DFT results

Calculations on Ca₃Bi₂Te₆ in R-3m, No. 166 with r2SCAN+rVV10 yield a volume of 33.6 Å³/atom.
With DFT-r2SCAN, we obtain for ordered Cs₀.₇₅Rb₀.₂₅O₂ in I-42m, No. 121 a volume of 24.3 Å³/atom.
Calculations on cementite-type Pd₃P (no spin) with DFT-r2SCAN yield a volume of 14.7 Å³/atom. Measurements on Pd3P (Pnma) find a volume of 14.35 Å³/atom (diffraction).
With DFT-r2SCAN, we obtain for Ta₃NbW in C2/m, No. 12 a volume of 17.5 Å³/atom.